Computed values

Within HSE, tetragonal O3SrTi (under +2.4% shear between [110] and [001]) is found to have a theoretical min. direct gap of 3.351 eV, a ΔE vs. the undeformed cell of 2.545 meV per atom and a stress in shear of 2.912 GPa. In the lab, unstrained O3SrTi (perovskite, I4/mcm) shows a band gap of 3.26 eV (single crystal, 3 K, optical absorption).